Simulation summary

When PtAg3 (space group Pm-3m) (-1% uniaxial strain along [001]) is calculated with HISS, the volume is 16.8 Å³/atom.
When CdZnGeSe4 (space group I-4) (+2.4% uniaxial strain along [100]) is calculated with r²SCAN, the lowest optical phonon at the zone centre (negative if imaginary) is 63.54 cm⁻¹.
We ran HSE on lanthanum aluminum germanide (space group P6/mmm) and found that its calculated band gap is 0.00 eV. Measurements on LaAlGe (body-centred tetragonal, LaPtSi type, I41md) find a band gap of 0 eV (metallic, no gap).
We ran PET-MAD-S 1.6 (machine-learned potential) on Ba3Mg3SbAs2H3 (space group R3) and found that its transverse speed of sound in a polycrystal is 2.366 km/s and its elastic Debye temperature is 271.4 K.
We ran GGA-PBEsol on Hf2VIrO8 (space group Cmm2) and found that its formation energy is -2.52 eV/atom.
When La2GaSi2 (space group P4/mbm) is calculated with HSE, the elastic constant C44 is 67.48 GPa, the Poisson's ratio (Hill average) is 0.248, the longitudinal speed of sound in a polycrystal is 4.451 km/s, the transverse speed of sound in a polycrystal is 2.575 km/s and the elastic Debye temperature is 294.3 K.
When Sc3InBN5 (space group Imm2) is calculated with r²SCAN, the lowest optical phonon at the zone centre (negative if imaginary) is -714.1 cm⁻¹.
We ran B3LYP+SOC on IrN2 (space group P21/c) (+1.5% uniaxial strain along [100], other dimensions held) and found that its energy relative to the unstrained cell is 4.816 meV/atom and its uniaxial stress, positive in tension is 10.78 GPa.
When Ba2InO3F (space group P4/nmm) is calculated with r²SCAN (remark: without LO-TO splitting), the highest zone-center phonon is 583 cm-1.
We ran LDA on lime (calcium oxide) and found that its calculated smallest direct gap is 3.812 eV. Experimentally, it has a smallest direct gap of 6.88 eV (NaCl type, single crystal, 2 K, direct gap at X point).
We ran BEEF-vdW on Ag4Cu (space group I4/mmm) and found that its density of states within about 0.2 eV of the Fermi level is 0.289 states/eV per atom.
We ran r²SCAN on CePdGa6 (space group P4/mmm) (remark: doubtful) and found that its formation energy is -0.55 eV/atom.
We ran HSE on CdHgZn2Se4 (space group P3m1) (strained +6.75% in shear between [11-20] and [1-100]) (remark: without LO-TO splitting) and found that its highest zone-center phonon is 225 cm-1.
When K2MgGeO4 (space group I-4) is calculated with GGA-PBEsol (remark: without LO-TO splitting), the highest zone-center phonon is 762 cm-1.
We ran OFR2 on Mg5ZnTe6 (space group P-31m) and found that its volume is 25.1 Å³/atom.
We ran PET-OMat-S+D3(BJ) (machine-learned potential) on zinc silicon nitride (space group R-3m) and found that its formation energy is -0.53 eV/atom.